DFT results

| Formula | Symmetry | System | Functional | Average volume per atom [Å³/atom] | expt. |
|---|---|---|---|---|---|
| monoclinic Ta24B6Te47S | Pm | nonmagnetic calculation | r2SCAN+rVV10 | 26 | - |
| orthorhombic Ag2PtSe | Cmcm | - | DFT-r2SCAN | 19 | - |
| Y5NiS4 | C2/m | - | r2SCAN+rVV10 | 21 | - |
| zircon-type YPO4 | - | - | r2SCAN+rVV10 | 12 | volume 11.87 Å³/atom (diffraction) |
| triclinic MoSc7Y8O24 | P-1 | - | r2SCAN0 | 12 | - |
| rhombohedral Ti5CN4 | R-3m | - | DFT-r2SCAN | 10 | - |
| cubic SnRh7 | Fm-3m | - | DFT-r2SCAN | 14 | - |
| tetragonal Mn3Cs4Cl10 | I4/mmm | - | r2SCAN+U+rVV10 | 28 | - |
| fluorite-type PtAl2 | Fm-3m | - | r2SCAN+rVV10 | 17 | volume 17.20 Å³/atom (diffraction) |
| trigonal SnRh3Sc2 | P-3m1 | - | r2SCAN+rVV10 | 16 | - |
| double perovskite Ba2NiMoO6 | Fm-3m | - | DFT-r2SCAN | 13 | volume 13.03 Å³/atom (diffraction) |
| orthorhombic GaAu2Sr | Pnma | - | DFT-r2SCAN | 22 | - |